Calculated properties

compound, symmetry, case, method, remark, result, experimental value
Ge2SSe, Pmc21, "sheet, 2 layers", GGA-PBEsol, doubtful, valence band maximum below the vacuum level 4.65 eV, "Ge2SSe (alloy, Pnma): ionisation energy = 5.6 eV (XPS)"
MoPt, P-6m2, "neutral Mo-on-Pt antisite, under -1% of biaxial strain in the (0001) plane, 36-atom cell", GGA-PBEsol, -, mean outward displacement of first-shell atoms from the defect site -0.008 Å; maximum change in position of a host atom 0.038 Å, -
zinc-blende tin monocarbide, F4̄3m, "(110) facet, slab thickness 3.6 Å, H-passivated", WC, -, valence band maximum below the vacuum level 4.98 eV, -
CrSiTe3, -, sheet, HSE, -, largest single-site spin moment (m_max) 3.446 Bohr magnetons, -
scheelite-type silver(I) perrhenate, -, "(001) facet, 8.5 Å slab", r²SCAN, -, specific surface energy 0.28 J/m2, -
caesium aluminate, I4₁/amd, "point defect Hg_Al, -1% (001) epitaxial strain, dopant fraction 1/8", GGA-PBEsol, -, total spin magnetic moment of the cell 1 Bohr magnetons; largest single-site spin moment (m_max) 0.122 Bohr magnetons, -
magnesium copper oxide MgCuO₂, I4₁/amd, "(001) facet, 4.5 Å slab", PW91, -, mean density of states in a window of roughly ±0.2 eV centred on E_F 0.321 states/eV per atom, -
CaZn2Sb2, P-3m1, -, GGA-PBE, -, mean density of states in a window of roughly ±0.2 eV centred on E_F 0.044 states/eV per atom, -
hafnium zirconate, P2₁, -, GGA-PBEsol, -, E_f -3.63 eV per atom, -
palladium platinum sulfide PdPtS₂, Pmm2, "point defect Bi_Pt (site 2 of 2), substituted fraction x = 1/8", MACE-MPA-0 (machine-learned potential), -, ΔE_sub 0.87 eV, -
YAl5N6, P2/m, -, GGA-PBEsol, -, effective mass of electrons 0.42 m_0, -
SnGeSSe₃, -, nanosheet, GGA-PBEsol, -, unit cell dimension a 3.652 Å; lattice constant b 6.327 Å; average nearest-neighbor distance ⟨d_NN⟩ 2.527 Å; height difference Δz between the highest and lowest atoms 3.097 Å; average distance from Sn to its 6 nearest neighbors 2.646 Å; average distance from Ge to its 6 nearest neighbors 2.550 Å, -
MoP, P-6m2, -, GGA-PBEsol, -, unit cell dimension a 3.210 Å; c-axis length 3.175 Å; crystal density 7.441 g/cc; average nearest-neighbor distance ⟨d_NN⟩ 2.440 Å; minimum interatomic distance 2.440 Å, "a = 3.23, c = 3.207 Å (WC type, hexagonal), density = 7.34 g/cm³ (hexagonal, 298 K)"
SnGe₇Si₂, R3m, -, GFN1-xTB (tight binding), -, mean density of states in a window of roughly ±0.4 eV centred on E_F 0.081 states/eV per atom, -
Li2NiW2O8, P-1, "neutral W vacancy, 26-atom cell", revPBE, -, total spin magnetic moment of the cell 4 Bohr magnetons; largest single-site spin moment (m_max) 0.933 Bohr magnetons, -
copper aluminum chromium sulfide CuAlCr₄S₈, I4̄m2, -, GGA-PBEsol, "doubtful: the moment doesn't fit the electron count, so bands are partly filled on this k-mesh", largest single-site spin moment (m_max) 2.885 Bohr magnetons, "CuAlCr4S8 (orthorhombic distorted breathing pyrochlore, Imm2): ordered moment = 2.2 μB (for Cr, 2 K, powder neutron diffraction)"
L12 Ir₃Hf, -, "point defect Ti_Hf, substituted fraction x = 1/8", DFT-LDA, -, mean density of states in a window of roughly ±0.4 eV centred on E_F 0.714 states/eV per atom, -
HfSeS, P3m1, "point defect Al_Hf (site 1 of 2), substituted fraction x = 1/8", r²SCAN, doubtful, total spin magnetic moment of the cell 0.002 Bohr magnetons; largest single-site spin moment (m_max) 0.000 Bohr magnetons, -
Au₂CuSn₃ intermetallic, P6̄m2, -, DFT-LDA, -, mean density of states in a window of roughly ±0.4 eV centred on E_F 0.337 states/eV per atom, -
β-niobium subnitride, P3̄1m, "neutral point defect V_N (site 2 of 2), 27-atom simulation cell, Nb-rich chemical potentials", GGA-PBEsol, -, formation energy 1.00 eV, -
In₂S₂Te, C2, -, GGA-PBEsol, doubtful: it includes the strain energy of another functional's geometry, E_f -0.39 eV per atom, -
cesium rubidium cadmium bromide CsRbCd₂Br₆, Fm3̄m, -, GGA-PBEsol, -, effective mass of electrons 0.15 m_0, -
SiGe, P-3m1, "Pb substituting for Ge (next to 4 Si), 1 in 16", PET-OMat-S (machine-learned potential), -, ΔE_sub 1.29 eV, -
hafnium tantalum nitride HfTaN₂, P6̄m2, -, DFT-LDA, -, unit cell dimension a 2.996 Å; c-axis length 5.477 Å; crystal density 15.11 g/cc; average nearest-neighbor distance ⟨d_NN⟩ 2.192 Å; minimum interatomic distance 2.177 Å, -